SrSeO₃ (Pnma) by hybrid DFT (HSE06) -> volume 15.5 Å³ per atom; vs experiment: SrSeO3 (P21/m): volume 15.29 Å³/atom (295 K, diffraction)
InAu₂Hf₂ (P4₂/mnm) by MACE-MPA-0 (machine-learned potential) -> elastic constant C44 44.31 GPa, Poisson's ratio (Hill average) 0.362, longitudinal speed of sound in a polycrystal 3.633 km/s, transverse speed of sound in a polycrystal 1.689 km/s, elastic Debye temperature 207.5 K